Computed values

Crystal & Symmetry & Case & expt. & Method & Remark & Result \\
\hline
wurtzite MgTe & P6$_3$mc & - & - & DFT-r2SCAN & - & conduction-band effective mass 0.19 mₑ \\
Cs2TlGaCl6 & P4/mmm & - & - & LAK & - & density of states within about 0.2 eV of the Fermi energy 0.153 states/eV per atom \\
MoNi5 & P-62m & at 15 GPa & - & DFT-PBEsol & - & V/N 10.5 Å³ per atom \\
Ga$_4$Al$_3$As$_7$ & R3 & - & - & LAK & doubtful: the result may owe much to the strain of another method's geometry & hole effective mass (harmonic mean over directions) 0.215 mₑ \\
C$_4$H$_5$BrN$_2$O & P$\bar{1}$ & biaxial ε$_∥$ = -3%, (001) plane & - & HSE06+D3 & - & theoretical bandgap 5.09 eV \\
ScInBr6 & Fm-3m & - & - & DD-r²SCANH & - & theoretical minimum vertical band gap 2.790 eV \\
RaPdCl$_6$ & R$\bar{3}$m & - & - & DFT-HSE06 & - & theoretical bandgap 2.07 eV \\
Pb5HgSe3Te3 & P3m1 & - & - & DFT-r2SCAN & - & V/N 31.0 Å³ per atom \\
Be2Zn3S3Te2 & R3m & +5.4% shear strain between [0001] and [1-100] & - & DFT-PBEsol & - & hole effective mass (harmonic mean over directions) 0.311 mₑ; strain-induced change in total energy 5.104 meV/atom; shear stress 1.480 GPa \\
Sb2Si3S9 & P63/m & +2% biaxial strain in the (0001) plane, other dimensions held & - & TASK & - & theoretical minimum vertical band gap 2.935 eV \\
HfTaSnS$_6$ & Cm & - & - & rev-vdW-DF2 & - & density of states within about 0.2 eV of the Fermi energy 0.238 states/eV per atom \\
CaIrO3-type ZnGeO$_3$ & - & - & - & DFT-r2SCAN & - & formation energy from the elements -1.63 eV per atom \\
CrB-type NbB & - & - & volume = 11.39 Å³/atom (diffraction) & DFT-r2SCAN & - & V/N 11.4 Å³ per atom \\
beta-Li$_3$PO$_4$ & Pmn2$_1$ & -2% uniaxial deformation along [100] & Li3PO4 (Pmn21): a = 6.115, b = 5.234, c = 4.845 Å (on the paper's own axes); unstrained Li3PO4 (lithiophosphate, Pmn21): density = 2.48 g/cm³ (X-ray) & DFT-PBEsol & - & lattice parameter along the a axis 5.975 angstrom; unit-cell edge length b 5.266 angstrom; cell length c 4.863 angstrom; density 2.513 g/cm^3; avg. NN distance r$_{NN}$ 1.690 angstrom; minimum distance from P to its nearest neighbors 1.550 angstrom \\
Cu4Sc4Se7S & Imm2 & - & - & LDA+U & - & theoretical bandgap 1.54 eV \\
IrSnS4 & P2/m & - & - & r²SCAN+D3(BJ) & - & V/N 19.2 Å³ per atom \\